DFT results

GaIn3Sb4 in Amm2, +1.2% uniaxial strain along [010] by SevenNet-l3i5 (machine-learned potential) → E_strain 0.561 meV per atom, axial stress under uniaxial loading (tensile positive) 0.429 GPa
diplatinum silicide in P63/mmc, at 3 GPa by DFT-PBE (remark: doubtful) → length of lattice vector c 6.234 Å
Zn2SeTe in R3m, +1.5% biaxial strain in the (0001) plane by DFT (LDA) (remark: without LO-TO splitting) → maximum zone-center phonon frequency (no LO-TO splitting) 228 cm^-1
PbSnSeTe in R3m by HSE06@PBE → theoretical smallest direct gap 0.163 eV
MgCdZn2O4 in Pm, +2% uniaxial strain along [001] by DFT (LDA) → electron effective mass m* 0.16 m_0
MnGe3S2Se2 in Imm2, +3% biaxial strain in the (001) plane by DFT (LDA) → magnetization M 0.62 Bohr magnetons per atom
ZnMn2O4 in I41/amd, +2.4% uniaxial strain along [001] by DFT-PBEsol (remark: not the ground state) → lattice parameter a 5.657 Å, length of lattice vector c 9.515 Å, ρ_calc 5.218 g cm⁻³, average nearest-neighbor distance 1.923 Å, distance from oxygen to the closest atom in its first coordination shell 1.914 Å, largest O–ligand distance in the first coordination shell 1.978 Å [measured: unstrained ZnMn2O4 (hetaerolite, tetragonal, I41/amd): density = 5.18 g/cm³ (specific gravity of mineral); unstrained ZnMn2O4 (tetragonally distorted spinel, I41/amd): a = 8.077 Å]
Ta4CN in P31m by SevenNet-0 (machine-learned potential) (remark: without LO-TO splitting) → maximum zone-center phonon frequency (no LO-TO splitting) 584 cm^-1
WTa3STe7 in Pm by rev-vdW-DF2 → average DOS within approximately ±0.4 eV of the Fermi level 0.520 states/eV per atom
Hf2Zr3VN6 in P3m1 by PET-OMAD-S (machine-learned potential) → modulus of rigidity (Hill average) 134.1 GPa, polycrystalline Young's modulus (Hill) 341.0 GPa, elastic constant C11 445.2 GPa, elastic constant C12 152.4 GPa, elastic constant C13 142.1 GPa, elastic constant C33 471.1 GPa
Ga6Sb5Bi in P-4m2 by DFT-r2SCAN → V/N 29.3 Å³/atom
InNbS4 in R-3m, at 5 GPa by LAK (remark: doubtful) → average DOS within approximately ±0.2 eV of the Fermi level 0.438 states/eV per atom
wolframite-type scandium niobate in P2/c, -2% biaxial strain in the (001) plane by DFT-r2SCAN → lattice parameter a 4.731 Å, unit-cell parameter b 5.581 Å, length of lattice vector c 5.187 Å, ρ_calc 4.897 g cm⁻³, average nearest-neighbor distance 1.938 Å, distance from oxygen to the closest atom in its first coordination shell 1.873 Å
Nb4VSe8 in P63/mmc, at 2 GPa by PET-OMat-S (machine-learned potential) → V/N 20.3 Å³/atom
HfMnW in Imma by SevenNet-0 (machine-learned potential) → lowest zone-center optical phonon frequency (negative if imaginary) 63.60 cm^-1
RuCo2NiSi8 in Cmmm by DFT-PBEsol → theoretical E_gap 0.00 eV
GaCu2 in I4/mmm by r²SCAN+rVV10 → formation energy -0.08 eV/atom
Ta2Nb2CN3 in I4/mmm, at 10 GPa by DFT-r2SCAN → average DOS within approximately ±0.2 eV of the Fermi level 0.419 states/eV per atom
Co2Ni2GeSi3 in Pm, +2.4% biaxial strain in the (001) plane, other dimensions held by DFT-PBEsol → average DOS within approximately ±0.2 eV of the Fermi level 0.406 states/eV per atom
GeSi3 in Pmm2, at 4 GPa by DFT-PBEsol → V/N 19.9 Å³/atom
cubic zirconium nitride, -2.4% uniaxial strain along [001] by optB86b-vdW → lowest zone-center optical phonon frequency (negative if imaginary) 483.1 cm^-1
Ta3Nb5N8 in P3m1, +1.5% biaxial strain in the (0001) plane by DFT-PBEsol → average DOS within approximately ±0.4 eV of the Fermi level 0.116 states/eV per atom, E_strain 11.38 meV per atom, mean in-plane stress σ∥ (positive = tensile) 11.25 GPa
HfWCN in P3m1, +1.5% uniaxial strain along [0001] by PET-OMAD-S (machine-learned potential) → V/N 11.1 Å³/atom
lutetium tantalate in P-4m2 by GW (G0W0@PBE) (remark: doubtful: the result may have an error that comes from the set-up or the analysis) → theoretical E_gap 2.18 eV
Ga2AlN3 in Immm, +1% uniaxial strain along [001] by DFT (LDA) → electron effective mass m* 0.29 m_0
YIn4N5 in C2/m by DFT-PBEsol (remark: doubtful) → static dielectric constant ε0 39.4
TiWN2 in R-3m by DFT-PBE → formation energy -0.79 eV/atom
antimony(III) telluride in Pnma, +2.4% uniaxial strain along [001], other dimensions held by PBE+D3(BJ) → electron effective mass m* 0.21 m_0
Pt3PO4F3 in R3 by DFT-PBE → ρ_calc 6.820 g cm⁻³, average nearest-neighbor distance 1.818 Å, lattice parameter a 11.52 Å, length of lattice vector c 4.687 Å, average of the 4 shortest interatomic distances from the Pt site 2.056 Å
antimony sulfide in R-3m, +2.4% biaxial strain in the (0001) plane, other dimensions held by r²SCAN+D3(BJ) → theoretical E_gap 0.47 eV [measured: unstrained Sb2S3 (orthorhombic stibnite, Pnma): band gap = 1.7 eV (single crystal, optical absorption)]
indium nitride in Fm-3m, on the lattice of PrN by DFT-PBE → average band velocity magnitude at EF 3.511 10⁵ m/s, modulus of rigidity (Hill average) 26.59 GPa, polycrystalline Young's modulus (Hill) 64.92 GPa, elastic constant C11 41.30 GPa, elastic constant C12 37.42 GPa, elastic constant C44 79.57 GPa
Rb2VCS in P-6m2 by DFT-PBEsol → formation energy 0.28 eV/atom